{"formula": "monoclinic SnSi3CGe3", "sg": "No. 8", "case": "+1.5% equibiaxial strain in (100)", "xc": "GGA-PBEsol", "maximum distance from Sn to its first-shell neighbors [angstrom]": 2.320, "relative change in the (100) interplanar spacing [%]": -0.565}
{"formula": "ScBi2FeO6", "sg": "R3", "case": "-1.5% uniaxial strain along [0001]", "xc": "optB88-vdW", "remark": "not the ground state", "calculated band gap [eV]": 0.8}
{"formula": "trigonal VMoN2", "sg": "No. 164", "xc": "CHGNet 0.3.0 (machine-learned potential)", "mean atomic volume [Å³ per atom]": 9}
{"formula": "rhombohedral IrCo", "sg": "No. 166", "case": "-1.5% equibiaxial strain in (0001)", "xc": "GGA-PBE", "remark": "not the ground state", "mean atomic volume [Å³ per atom]": 13}
{"formula": "orthorhombic HfTi4C2N3", "sg": "No. 44", "case": "+2% equibiaxial strain in (001)", "xc": "GGA-PBE", "mean atomic volume [Å³ per atom]": 11}
{"formula": "Bi2Se3", "sg": "Pnma", "case": "-4.5% biaxial strain in the (010) plane, other dimensions held", "xc": "GFN1-xTB (tight binding)", "energy difference ΔE with respect to the unstrained lattice [meV atom⁻¹]": 58.93, "mean biaxial stress (tension positive) [GPa]": -9.396}
{"formula": "orthorhombic SiO2", "sg": "No. 33", "case": "-0.75% strain applied along the [001] axis", "experiment": "unstrained SiO2 (P3221): volume = 12.55 Å³/atom (diffraction)", "xc": "GGA-PBE", "mean atomic volume [Å³ per atom]": 15}
{"formula": "elpasolite (K2NaAlF6)", "case": "-0.75% equibiaxial strain in (111)", "xc": "GGA-PBE", "energy difference ΔE with respect to the unstrained lattice [meV atom⁻¹]": 0.670, "mean biaxial stress (tension positive) [GPa]": -0.656}
{"formula": "orthorhombic TaW", "sg": "No. 67", "xc": "GGA-PBEsol", "density of states within about 0.2 eV of the Fermi energy [states/eV per atom]": 0.668, "mean Fermi velocity ⟨v_F⟩ [10⁵ m/s]": 6.009}
{"formula": "monoclinic Al6Se5S", "sg": "No. 8", "xc": "MACE-MPA-0+D3(BJ) (machine-learned potential)", "mean atomic volume [Å³ per atom]": 24}
{"formula": "orthorhombic CsPbSnF5", "sg": "No. 69", "xc": "PET-MAD-S 1.6 (machine-learned potential)", "mean atomic volume [Å³ per atom]": 21}
{"formula": "CsLiPb2Cl6", "sg": "P4/mmm", "case": "at 3 GPa", "xc": "rev-vdW-DF2", "calculated band gap [eV]": 1.8}
{"formula": "monoclinic RhCu2Al6", "sg": "No. 12", "xc": "PET-OMat-S (machine-learned potential)", "lowest ω_opt(Γ) (< 0 if imaginary) [cm⁻¹]": -91.00}
{"formula": "W2Mo2S3Se5", "sg": "P3m1", "case": "+0.75% biaxial strain in the (0001) plane", "xc": "GFN1-xTB (tight binding)", "calculated minimum direct energy gap [eV]": 0.716}
{"formula": "Bi2FeAlO6", "sg": "Pmm2", "case": "+2% biaxial strain in the (001) plane", "xc": "LDA", "remark": "not the ground state; doubtful", "electron effective mass m* [m_e]": 2.09}
{"formula": "monoclinic HfScTi2Si4", "sg": "No. 6", "xc": "GGA-PBEsol", "mean atomic volume [Å³ per atom]": 16}